{"compound": "Pd3Ni3Mn2N2", "space_group": "P4mm, No. 99", "system": "uniaxial [001] strain of -0.8%", "method": "GGA-PBE", "net spin moment [μB/atom]": 1.01}
{"compound": "KMnH3", "space_group": "Pm-3m, No. 221", "method": "r²SCAN", "net spin moment [μB/atom]": 0.00}
{"compound": "BaMnSb2", "space_group": "I-4m2, No. 119", "system": "pressure: 8 GPa", "method": "PBEsol0", "net spin moment [μB/atom]": 0.00}
{"compound": "Zn2FeSi", "space_group": "Fm-3m, No. 225", "system": "pressure: 12 GPa", "method": "GGA-PBE", "net spin moment [μB/atom]": 0.37}
{"compound": "TiVS3Se", "space_group": "P3m1, No. 156", "method": "PBE+D3(BJ)", "net spin moment [μB/atom]": 0.13}
{"compound": "Sr2RuSnO6", "space_group": "I4/m", "system": "+0.5% biaxial strain in the (100) plane", "method": "GGA-PBE", "remark": "not the ground state", "net spin moment [μB/atom]": 0.20}
{"compound": "Fe2CoPd", "space_group": "P4/mmm, No. 123", "method": "optB88-vdW", "net spin moment [μB/atom]": 1.87}
{"compound": "Mn2Se3", "space_group": "R-3c, No. 167", "system": "using the Mn2S3 cell parameters", "method": "AM05", "net spin moment [μB/atom]": 0.00}
{"compound": "Cr3FeO6", "space_group": "R3, No. 146", "system": "-1% equibiaxial strain in (0001)", "method": "GGA-PBE", "net spin moment [μB/atom]": 0.20}
{"compound": "grattarolaite (Fe3PO7)", "system": "-1.2% equibiaxial strain in (0001)", "method": "GGA-PBE", "remark": "not the ground state", "net spin moment [μB/atom]": 1.36}
{"compound": "Ir2CoO6", "space_group": "C2/c, No. 15", "method": "PBE+U", "net spin moment [μB/atom]": 0.33}
{"compound": "NiFe", "space_group": "R-3m", "system": "+1% uniaxial strain along [0001]", "method": "MS2", "net spin moment [μB/atom]": 1.67, "lab value": "unstrained Fe0.5Ni0.5 (alloy, Fm-3m): saturation moment per atom 1.56 μB (single crystal, 300 K, disordered, volume magnetization)"}
{"compound": "Ni3Fe", "space_group": "R-3m, No. 166", "system": "pressure: 9 GPa", "method": "GGA-PBEsol", "net spin moment [μB/atom]": 1.03, "lab value": "Ni3Fe (Pm-3m) at ambient pressure: saturation moment per atom 1.183 μB (magnetic induction)"}
{"compound": "Li2FeTe2", "space_group": "P-4m2, No. 115", "system": "-1% equibiaxial strain in (001)", "method": "LDA", "remark": "not the ground state", "net spin moment [μB/atom]": 0.79}
{"compound": "Pr2VCrO6", "space_group": "P4/mmm, No. 123", "method": "TPSS", "net spin moment [μB/atom]": 0.90}
{"compound": "Pb2ZrRuO6", "space_group": "R3m, No. 160", "system": "pressure: 8 GPa", "method": "r²SCAN", "net spin moment [μB/atom]": 0.20}
{"compound": "diiron silicide (Fe2Si)", "space_group": "P63/mmc, No. 194", "method": "LAK", "net spin moment [μB/atom]": 1.53}
{"compound": "sodium titanium disulfide (NaTiS2)", "space_group": "R-3m, No. 166", "system": "using the NaCrS2 cell parameters", "method": "GGA-PBE", "net spin moment [μB/atom]": 0.14}
{"compound": "BaLaMn2Sb4", "space_group": "I4mm, No. 107", "system": "+1.2% equibiaxial strain in (110)", "method": "GGA-PBE", "net spin moment [μB/atom]": 0.00}
{"compound": "PbFe2SnO6", "space_group": "P4/mmm, No. 123", "method": "GGA-PBE", "net spin moment [μB/atom]": 0.63}
{"compound": "Li16EuAl12", "space_group": "I-43m, No. 217", "method": "PBE+U", "net spin moment [μB/atom]": 0.25}
{"compound": "Fe2OSe", "space_group": "Cmmm, No. 65", "system": "+2% equibiaxial strain in (001)", "method": "HSE", "net spin moment [μB/atom]": 0.00}
{"compound": "FeCo3PdNi3", "space_group": "P-4m2", "system": "+2.4% uniaxial strain along [001], other dimensions held", "method": "PW91", "net spin moment [μB/atom]": 1.22}
{"compound": "CuAlCr4S8", "space_group": "F-43m, No. 216", "system": "-1.5% equibiaxial strain in (001)", "method": "r²SCAN", "net spin moment [μB/atom]": 0.86}
{"compound": "Ni2BO3F", "space_group": "Pnma, No. 62", "method": "PBE+U", "net spin moment [μB/atom]": 0.00}
{"compound": "FeNiB", "space_group": "Fmmm", "system": "-3% biaxial strain in the (010) plane, other dimensions held", "method": "WC", "net spin moment [μB/atom]": 0.52}
{"compound": "Fe3Ni6GeSi2", "space_group": "P-3m1, No. 164", "method": "GGA-PBE", "net spin moment [μB/atom]": 0.80}
{"compound": "Gd2Au2GaP", "space_group": "P-6m2, No. 187", "method": "GGA-PBEsol", "net spin moment [μB/atom]": 2.37}
{"compound": "Cs4CdNi3F12", "space_group": "R-3m", "method": "HSE03", "net spin moment [μB/atom]": 0.30}
{"compound": "BaMnPbAs", "space_group": "Imm2", "method": "vdW-DF-cx", "net spin moment [μB/atom]": 0.00}
{"compound": "LiBaTiH6", "space_group": "F-43m, No. 216", "method": "GGA-PBE", "net spin moment [μB/atom]": 0.11}
{"compound": "L12 Pd3Fe", "method": "r²SCAN", "net spin moment [μB/atom]": 1.12, "lab value": "saturation moment per atom 1.09 μB (experimental moment per formula unit)"}